First-principles data

| Compound | Symmetry | Case | Functional | Remark | Result | measured |
|---|---|---|---|---|---|---|
| HfSnS₄ | Imma | (110)-oriented surface, film thickness 10.3 Å | DFT (PBEsol) | - | mean distance to the nearest neighbour 2.444 Å; distance between the film's outermost nuclei 8.577 Å; shortest distance between two atoms 2.392 Å | - |
| NbN | I41md | - | DFT (PBEsol) | - | volume 11 Å³/atom | NbN (Fm-3m): volume 10.50 Å³/atom (diffraction) |
| Mo4Se3STe4 | - | sheet | DFT-LDA | doubtful | electron affinity 4.5 eV | - |
| Al₂PAs | Pmn2₁ | neutral hydrogen interstitial defect (Hᵢ), vs. pure elements, 32 atoms/cell | PBEsol+D3(BJ) | doubtful: it includes the strain energy of another functional's geometry | defect formation energy 1.8 eV | - |
| Cd2SSe | Pmn21 | (100) surface, 6.2 Å film | HSE06@PBE | - | calculated band gap 2.8 eV | - |
| Mn₂ZnAl | P4/mmm | - | PET-OMat-S (machine-learned potential) | - | elastic constant C44 106.4 GPa; Poisson's ratio (Hill average) 0.185; longitudinal speed of sound in a polycrystal 5.816 km/s; transverse speed of sound in a polycrystal 3.616 km/s; elastic Debye temperature 500.2 K | - |
| La3TiAl2O9 | P-3m1 | - | SevenNet-0 (machine-learned potential) | - | volume 12 Å³/atom | - |
| MgTa2O6 | P42/mnm | (001) surface, 18.4 Å film | HSE06@PBE | - | ionization energy 8.7 eV | - |
| Y₂In₂Al₃GaO₁₂ | R3 | - | DFT (PBE) | - | hole mass (harmonic mean over directions) 1.744 m_e | - |
| MgZnO₂ | R3̄m | neutral lithium interstitial defect (Liᵢ), 28-atom host supercell | mBJ | - | calculated widest gap near the Fermi level 4.148 eV; calculated gap between filled and empty levels 0.000 eV | MgZnO2 (alloy, P63mc): band gap 4.5 eV (film) |
| Al3InPAs2Sb | Amm2 | neutral In-on-Al antisite (next to 2 As, 2 P and 2 Sb), 32-atom cell | DFT (PBEsol) | - | density of states within about 0.4 eV of the Fermi level 0.363 states/eV per atom | - |
| PtPdZn2 | Pmmm | (110) surface, 6.6 Å film | DFT (PBE) | - | calculated band gap 0.0 eV | - |
| manganese selenide | P6₃/mmc | - | DFT-LDA | not the ground state | net moment 1.8 μB/atom | - |
| In₂GaAlN₄ | P3m1 | neutral aluminum-on-gallium antisite defect (AlGa) (site 1 of 2), 48-atom host supercell | HSE06@PBE | - | calculated widest gap near the Fermi level 1.205 eV; calculated gap between filled and empty levels 1.205 eV | - |
| SnO | Pmn21 | sheet, 1 layer | r2SCAN+rVV10 | doubtful | mean electron mass 0.68 m_e | - |
| Ga₂SeS | P3m1 | arsenic on the selenium site (AsSe) (site 2 of 2), substituted fraction x = 1/8 | PBE+D3(BJ) | doubtful: the moment doesn't fit the electron count, so bands are partly filled on this k-mesh | net spin moment of the cell 0.555 μB; largest spin moment on one atom 0.045 μB | - |
| HgZnS₂ | P3m1 | - | PET-MAD-S 1.6 (machine-learned potential) | - | bulk modulus 63 GPa | - |
| Ni₄SiGe₃ | Pm | - | DFT (PBEsol) | doubtful: it includes the strain energy of another functional's geometry | energy of formation -0.4 eV/atom | - |
| BiSbSTe₂ | R3m | nanosheet, number of layers: 1 | PET-MAD-S 1.6+D3(BJ) (machine-learned potential) | - | energy of formation -0.2 eV/atom | - |
| Mg₅Al₃ | Amm2 | lead on the aluminum site (PbAl) (site 2 of 3), substituted fraction x = 1/24 | PBE+D3(BJ) | doubtful: it includes the strain energy of another functional's geometry | substitution energy 0.0 eV | - |
| Si₃Ge₂Sn | Imm2 | (100)-oriented surface, slab thickness 6.1 Å, H-passivated | DFT (PBEsol) | - | electron affinity 3.6 eV | - |
| strontium disilicide | P4₃32 | (001)-oriented surface, film thickness 8.1 Å | revTPSS | - | work function 3.6 eV | - |
| antimony | - | slab model of the (0001) surface, thickness ≈ 11 Å, Bi substituted for the outermost Sb | PBE+D3(BJ) | doubtful | work function 3.9 eV | - |
| TiCo₆Si₆ | P6/mmm | - | DFT-LDA | - | density of states within about 0.4 eV of the Fermi level 0.663 states/eV per atom | - |
| MgCuO2 | I41/amd | - | PW91 | - | density of states within about 0.2 eV of the Fermi level 0.398 states/eV per atom | - |
| LiBeP | P4/nmm | (100)-oriented surface, film thickness 5.4 Å | HSE06@PBE | - | calculated smallest direct gap 1.597 eV | - |
| LaPd₂Si₂ | I4/mmm | aluminum on the silicon site (AlSi), +1.5% equibiaxial strain parallel to (001), Al doping level 25% | DFT (PBE) | - | density of states within about 0.4 eV of the Fermi level 0.611 states/eV per atom | - |
| rutile-type palladium(II) fluoride | P4₂/mnm | (100)-oriented surface, film thickness 12.0 Å | vdW-DF-cx | - | density of states within about 0.2 eV of the Fermi level 0.727 states/eV per atom | - |
| fluorite SrF2 | Fm-3m | neutral F vacancy, 24-atom cell | DFT (PBEsol) | - | net spin moment of the cell 1 μB; largest spin moment on one atom 0.030 μB | - |
| TiCoSi | P6̄2m | - | MACE-MPA-0 (machine-learned potential) | - | volume 13 Å³/atom | - |
| Mg₂Zn₅O₇ | R3m | silver on the magnesium site (AgMg) (site 2 of 2), substituted fraction x = 1/6 | DFT (PBEsol) | - | lattice constant a 3.236 Å; lattice constant c 55.33 Å; mean distance from the doped site to its 4 nearest neighbours 2.191 Å; change in volume per atom 1.226 % | - |
| GaB₅N₅As | P1 | - | r2SCAN+D3(BJ)-ATM | - | volume 12 Å³/atom | - |